DFT results

Task: estimate the DFT (LDA) result for LaYCo4Au4As4 (space group Pm).
Answer: magnetization M 0.00 μ_B/atom

Q: What does DFT-PBEsol give for CrTaC2 (space group R-3m) (spins alternating (0001) planes)?
A: The magnetization M is 0.00 μ_B/atom.

Q: What does DFT (LDA) give for MnCoNi6 (space group P4/mmm)?
A: The magnetization M is 1.08 μ_B/atom.

Q: What does DFT-PBE give for MoVSe4 (space group P-6m2)?
A: The magnetization M is 0.16 μ_B/atom.

Q: What does DFT-PBE give for SrCaFe2Bi4 (space group P4mm) (remark: not the ground state)?
A: The magnetization M is 0.70 μ_B/atom.

Task: estimate the DFT-PBEsol result for Nb4MnS8 (space group P6_3/mmc) (remark: not the ground state).
Answer: magnetization M 0.25 μ_B/atom
Measurements on Nb4MnS8 (P63/mmc) find a net moment of 0.323 μB/atom (at 2 K, by magnetometry, on a single crystal).

Task: estimate the DFT-PBE result for V9Cr3B8 (space group P2/m).
Answer: magnetization M 0.00 μ_B/atom

Task: estimate the rev-vdW-DF2 result for Sr2ZrRuO6 (space group I4/m) (+2.4% uniaxial strain along [100]).
Answer: magnetization M 0.20 μ_B/atom

Task: estimate the DFT-r2SCAN result for V3WO8 (space group Cmmm) (on the lattice of Nb3WO8).
Answer: magnetization M 0.42 μ_B/atom

Task: estimate the DFT-r2SCAN result for DyBi2O4Cl (space group P4/mmm).
Answer: magnetization M 0.62 μ_B/atom

Task: estimate the DFT-PBEsol result for WMoCrN3 (space group R32).
Answer: magnetization M 0.21 μ_B/atom

Task: estimate the DFT-PBE result for Ba2MnFeO6 (space group P4/mmm).
Answer: magnetization M 0.68 μ_B/atom

Task: estimate the DFT-PBE result for FeAs2P2 (space group C2/c).
Answer: magnetization M 0.00 μ_B/atom

Task: estimate the DFT-PBEsol result for Y2MnCoO6 (space group P-6m2) (+2% biaxial strain in the (11-20) plane, other dimensions held) (remark: not the ground state).
Answer: magnetization M 0.57 μ_B/atom

Task: estimate the DFT-PBEsol result for YGdO3 (space group P3m1) (+2% uniaxial strain along [1-100], other dimensions held).
Answer: magnetization M 1.40 μ_B/atom

Q: What does DFT-r2SCAN give for VSiC2 (space group P3m1)?
A: The magnetization M is 0.25 μ_B/atom.

Q: What does HSEsol give for CsRbMnHgF6 (space group I-4m2)?
A: The magnetization M is 0.30 μ_B/atom.

Q: What does DFT (LDA) give for MnTe (space group Cmcm) (+2.4% uniaxial strain along [010])?
A: The magnetization M is 0.00 μ_B/atom.

Task: estimate the r2SCAN+rVV10 result for VSnS3Se (space group P3m1).
Answer: magnetization M 0.17 μ_B/atom

Task: estimate the optB86b-vdW result for CoCu (space group P-6m2).
Answer: magnetization M 0.79 μ_B/atom

Task: estimate the LAK result for BiMn2VO7 (space group Cm) (-2% biaxial strain in the (001) plane).
Answer: magnetization M 0.73 μ_B/atom

Task: estimate the DFT-PBE result for Hf4NiSi (space group P4/mcc).
Answer: magnetization M 0.00 μ_B/atom

Q: What does PBE+U give for Fe2Pb2O7 (space group Ima2)?
A: The magnetization M is 0.04 μ_B/atom.

Q: What does MS2 give for MnCoF4 (space group Cmmm) (+1.6% uniaxial strain along [100])?
A: The magnetization M is 0.33 μ_B/atom.